DFT results

CsTl2TaSe4 (cesium thallium tantalum selenide) (#121) / PET-OMat-S (machine-learned potential) / ΔHf -0.8 eV atom⁻¹
Nb3Ru4Ti intermetallic (#139) / HSE (remark: doubtful: it includes the strain energy of another functional's geometry) / ΔHf -0.5 eV atom⁻¹
LaYAl2O6 (Pmma), Pmma order with 33% unlike pairs / GGA-PBEsol / V/N 10 Å^3/atom
SnGe4Si7 (P3m1), -1.5% biaxial strain in the (0001) plane / GFN1-xTB (tight binding) / strain energy 5.318 meV atom⁻¹ / average in-plane stress (σxx + σyy)/2 (tensile > 0) -2.410 GPa
KAt (#194) / HSE06+BSE / Eb (lowest direct exciton) 0.779 eV / E_opt (first bright exciton) 3.134 eV / refractive index at 589 nm including excitonic effects 1.972
YSiGe (P-6m2), P-6m2 order with 100% unlike pairs / r²SCAN / V/N 20 Å^3/atom
Ag2InGaO4 (silver indium gallium oxide) (#149) / MACE-MPA-0 (machine-learned potential) / Voigt–Reuss–Hill shear modulus 40.81 GPa / modulus of elasticity (Hill average) 109.4 GPa / highest zone-center phonon frequency of the computed cell 598.0 cm^-1 / relative energy E_rel (reference: P-3m1 ordering) -23.42 meV atom⁻¹ / νH 0.340 / aggregate compressional wave velocity VP 4.933 km/s
CH4N2S (P21/c), at 4 GPa / r²SCAN+D3(BJ) / V/N 10 Å^3/atom [measured: CH4N2S (P21/c) at ambient pressure: volume = 11.88 Å³/atom (diffraction)]
NaIn3P2Te2 (#115), on the lattice of AgIn3P2Te2 / SevenNet-l3i5 (machine-learned potential) / Voigt–Reuss–Hill shear modulus 7.24 GPa / modulus of elasticity (Hill average) 20.63 GPa / single-crystal elastic constant C11 71.09 GPa / single-crystal elastic constant C12 28.60 GPa / single-crystal elastic constant C13 36.71 GPa / single-crystal elastic constant C33 63.40 GPa
MgMnRh2 (Fm-3m) / GGA-PBEsol (remark: not the ground state) / Debye temperature (elastic) 381.1 K
Hf4SnS4Se6 (#156), +3% uniaxial strain along [1-100], other dimensions held / HSE / computed minimum direct energy gap 1.728 eV
Nb2Co7 intermetallic (#12), at 5 GPa / GGA-PBEsol / net magnetic moment μ 0.6 Bohr magnetons per atom
Zr2IrCo intermetallic (#123) / GGA-PBEsol (remark: without LO-TO splitting) / ω_max(Γ) 223 cm^-1
SnPo (#216) / DFT-LDA / V/N 46 Å^3/atom
C4H4Br2 (#2) / SevenNet-0 (machine-learned potential) (remark: doubtful: it includes the strain energy of another functional's geometry) / ΔHf 0.0 eV atom⁻¹
ScPt2Co intermetallic (#123) / SevenNet-l3i5 (machine-learned potential) (remark: without LO-TO splitting) / ω_max(Γ) 260 cm^-1
Cs2NpCl6 (cesium neptunium chloride) (#225) / PET-OMat-S+D3(BJ) (machine-learned potential) / Voigt–Reuss–Hill shear modulus 6.00 GPa / modulus of elasticity (Hill average) 15.53 GPa / single-crystal elastic constant C11 18.17 GPa / single-crystal elastic constant C12 9.64 GPa / single-crystal elastic constant C44 7.55 GPa / νH 0.293
ScNi2 (Fd-3m), at 10 GPa / GGA-PBEsol / electronic DOS in a window of about ±0.2 eV centered on the Fermi energy 0.652 states/eV per atom
Sn5S2SeTe2 (#12) / PET-OMat-S (machine-learned potential) / ΔHf -0.4 eV atom⁻¹
V2Sn2S7Se (P3m1), at 1 GPa / r²SCAN+rVV10 / DOS spin polarization near EF 85.11 % / maximum local spin moment 1.382 μ_B
Zr3Ni4Ge2Si2 (#71) / PET-OMat-S (machine-learned potential) / bulk elastic modulus 154 GPa
Cd2As2O7 (#2) / MACE-MPA-0 (machine-learned potential) / ΔHf -1.4 eV atom⁻¹
Ta4PtCu3Al4 intermetallic (#38), at 10 GPa / r²SCAN / electronic DOS in a window of about ±0.4 eV centered on the Fermi energy 0.552 states/eV per atom
Ca2Ga2O5 (calcium gallium oxide) (#46), +2% biaxial strain in the (001) plane / r²SCAN / electron effective mass 0.31 m₀
SrHfTeO6 (P312) / r²SCAN0 / computed band-gap energy 6.0 eV
Pb2Si5C5Sn2 (#160) / GGA-PBEsol / ΔHf 0.5 eV atom⁻¹
HfZr4N5 (hafnium zirconium nitride) (#139), +2.4% biaxial strain in the (001) plane / HSE / electronic DOS in a window of about ±0.2 eV centered on the Fermi energy 0.288 states/eV per atom
ZnAl2O4 spinel (#227), +3.6% biaxial strain in the (111) plane, other dimensions held / GW (G0W0 from r²SCAN) / computed band-gap energy 6.0 eV
SrLaPd2As2 (strontium lanthanum palladium arsenide) (#44) / HISS / electronic DOS in a window of about ±0.4 eV centered on the Fermi energy 0.215 states/eV per atom
Ge3Si2C (#156) / r²SCAN / electronic DOS in a window of about ±0.4 eV centered on the Fermi energy 0.109 states/eV per atom
VO2 (vanadium oxide) (#62) / HSE / maximum local spin moment 1.065 μ_B
ScAgLiAl intermetallic (#216) / HSE (remark: without LO-TO splitting) / ω_max(Γ) 377 cm^-1